Calculated properties

Task: estimate the DFT (PBEsol) result for ordered CdSe₀.₅Te₀.₅ in P4̄m2 (+1% equibiaxial strain in (001)).
Answer: volume 31.3 Å3/atom

Q: What does DFT (r2SCAN) give for PtRu₃ in Pmm2 (+1.6% axial strain in the [010] direction)?
A: The volume is 14.0 Å3/atom.

Task: estimate the PBE+D3(BJ) result for TiPS3 in R-3 (-1% biaxial strain in the (0001) plane).
Answer: volume 17.9 Å3/atom

Q: What does DFT (PBE) give for ordered Ge₀.₇₅Si₀.₂₅O₂ in Immm?
A: The volume is 9.3 Å3/atom.

Measurements on NiFe (P4/mmm) at ambient pressure find a volume of 11.49 Å³/atom (diffraction).
Task: estimate the EAM (force field) result for L10 NiFe in P4/mmm (at 9 GPa).
Answer: volume 10.7 Å3/atom

As measured, Si3N4 (P31c) has a volume of 10.49 Å³/atom (diffraction).
Task: estimate the non-SCC DFTB (tight binding) result for alpha-trisilicon tetranitride in P31c.
Answer: volume 10.4 Å3/atom

Q: What does DFT (r2SCAN) give for ordered Mg₀.₅Zn₀.₅O in P3̄m1 (+1.2% axial strain in the [112̄0] direction)?
A: The volume is 9.6 Å3/atom.

Task: estimate the PET-OMat-S (machine-learned potential) result for ordered Ge₀.₅Si₂.₅C in R3m.
Answer: volume 15.1 Å3/atom

In experiments on Al4C3 (R-3m), the volume is 11.42 Å³/atom (diffraction).
Q: What does revPBE give for rhombohedral tetraaluminium tricarbide?
A: The volume is 11.8 Å3/atom.

Q: What does PET-OMat-S (machine-learned potential) give for Al₃GaIn₂P₆ in P4̄m2 (-2% equibiaxial strain in (110))?
A: The volume is 22.1 Å3/atom.

Experimentally, unstrained KLuS2 (R-3m) has a volume of 24.61 Å³/atom (301 K, diffraction).
Q: What does PET-OMat-S+D3(BJ) (machine-learned potential) give for potassium lutetium sulfide (KLuS₂) in R3̄m (-1.5% equibiaxial strain in (101̄0))?
A: The volume is 23.5 Å3/atom.

Q: What does DFT (PBE) give for Rh₂LaAs₂ in P4/nmm (-1.5% equibiaxial strain in (001))?
A: The volume is 18.7 Å3/atom.

Task: estimate the MACE-MPA-0 (machine-learned potential) result for Hf₂BiKO₆ in Pmm2.
Answer: volume 14.5 Å3/atom

Task: estimate the PET-OMAD-S (machine-learned potential) result for KTaS3 in R3m (remark: doubtful).
Answer: volume 22.2 Å3/atom

Task: estimate the SevenNet-l3i5 (machine-learned potential) result for Pt₃Cs₂S₂Se₂ in Fmm2 (+3% axial strain in the [100] direction).
Answer: volume 30.2 Å3/atom

Q: What does DFT (PBE) give for Ti₂SnBaO₆ in I4mm?
A: The volume is 14.8 Å3/atom.

In the lab, unstrained NaOH (P21/m) shows a volume of 10.98 Å³/atom (diffraction).
Q: What does PET-OMAD-S (machine-learned potential) give for orthorhombic caustic soda (-0.5% axial strain in the [100] direction) (remark: doubtful: it relaxed to a cell whose proportions differ from the given one's by over 8%)?
A: The volume is 10.3 Å3/atom.

Q: What does DFT (PBE) give for Mn₂PbBaO₆ in P6̄m2?
A: The volume is 13.6 Å3/atom.

Task: estimate the DFT (PBEsol) result for ordered NiSi₀.₂₅Ge₀.₇₅ in Pm.
Answer: volume 12.8 Å3/atom

Task: estimate the MACE-MPA-0 (machine-learned potential) result for potassium hexaiodotellurate(IV) (K₂TeI₆) in Fm3̄m.
Answer: volume 46.5 Å3/atom

Q: What does PET-OMat-S (machine-learned potential) give for AlFeLa₂O₆ in P4/mmm?
A: The volume is 11.3 Å3/atom.

Task: estimate the DFT (PBE) result for BiSnCuAu in P3m1.
Answer: volume 23.0 Å3/atom

Q: What does DFT (PBEsol) give for Zn₃STe₂ in P3m1?
A: The volume is 25.0 Å3/atom.

Task: estimate the DFT (PBEsol) result for tantalum monoarsenide (TaAs) in P6̄m2.
Answer: volume 17.1 Å3/atom